Computed values

Compound	Space group	System	Functional	Remark	Result	experiment
LiSnP	P63mc	-	r2SCAN meta-GGA	without LO-TO splitting	highest phonon wavenumber at q = 0 (without LO–TO splitting) 322 cm⁻¹	-
NiAs-type manganese selenide	-	-	r²SCAN+rVV10	-	highest hole effective mass in any crystal direction 0.63 m0; vertical energy spacing from the valence band edge to the next band below 0.00 eV; smallest vertical gap to the next band up among states near the conduction band edge 1.12 eV; minimum splitting between the top two valence bands near the VBM 0.00 eV	-
Li2ZrF6	P-31m	temperature: 300	r2SCAN meta-GGA	-	LTC in the direction of easiest heat flow at room temperature from the phonon Boltzmann equation at the r2SCAN level 4.12 W/m-K; κ_L (avg., isotopically pure, 300 K, r2SCAN-BTE) 3.61 W/m-K; four-phonon (4ph) share of scattering among the phonons responsible for heat transport at room temperature from the Peierls–Boltzmann equation in r2SCAN 12 %; phonon mean-free-path at a normalised accumulated thermal conductivity of 0.5 at room temperature (Peierls–Boltzmann equation, r²SCAN) 6.6 nm	-
Ag₂VO₄	I4̄2m	-	r²SCAN+rVV10	-	ΔE_f -1.32 eV/atom	-
KSbP₂S₆	P2₁	-	r²SCAN+rVV10	-	volume per atom 24.0 Å^3/atom	volume = 24.63 Å³/atom (293 K, diffraction)
LiSiON	P3m1	-	r²SCAN, averaged at 300 K	-	mean hole effective mass m_h* 4.02 m0	-
BaPt3Be2	P6/mmm	-	r2SCAN meta-GGA	-	ΔE_f -0.81 eV/atom	-
PbTiF₆	F4̄3m	-	r2SCAN meta-GGA	without LO-TO splitting	highest phonon wavenumber at q = 0 (without LO–TO splitting) 621 cm⁻¹	-
Ca₂Mg₅Pd₃	P4/mbm	-	r²SCAN, from the optical spectrum	-	ħω_p (Drude) 4.60 eV	-
zinc oxide	-	-	HSE06 hybrid DFT	-	minimum direct CB1–CB2 splitting near the CBM (HSE06, up to 5 eV) 4.60 eV	-
Ni₃Zn	Pm3̄m	-	r2SCAN meta-GGA	-	maximum local magnetic moment 0.54 Bohr magnetons; spontaneous magnetization 0.39 T; spin polarization ratio at the Fermi energy (absolute value) 57 %; FM stabilisation energy against the most favourable competing order 49 meV per magnetic atom	-
MgNi₂O₄	P2/m	-	r2SCAN meta-GGA	-	net magnetic moment μ 0.00 μ_B/atom	-
Ti₃Rh₂In₃	P6̄2m	-	r2SCAN meta-GGA	-	crystallographic density D_x 8.18 g/cm³; energy relative to competing phases -5 meV/atom; cohesive energy of the solid 4.57 eV/atom; electronic density of states at the Fermi level N(E_F) 0.41 per eV per atom	-
In₂Sn₁₇	P1	-	HSE06 hybrid DFT	-	calculated VBM–CBM gap 0.93 eV	-
Ba2ZnGe2Si	Imm2	element: Si	PET-OMAD, harmonic (on a structure that the potential relaxed and DFT didn't)	-	lowest zone-center optical phonon frequency (MLIP, imaginary shown as negative) -33 cm⁻¹; MLIP highest zone-center phonon frequency without the non-analytical correction 332 cm⁻¹; MLIP-predicted frequency of the softest cell-doubling mode (negative for an unstable mode) -40 cm⁻¹; most negative phonon frequency (MLIP, 0 if no imaginary modes) -40 cm⁻¹; highest phonon wavenumber calculated with a machine-learning force field 332 cm⁻¹	-
gallium(III) sulfide	Cmc2₁	-	r²SCAN+rVV10	-	lowest optical phonon frequency 45 cm⁻¹; ω_max(Γ) with LO–TO splitting 443 cm⁻¹; summed width of the hyperbolic frequency windows 157 cm⁻¹	-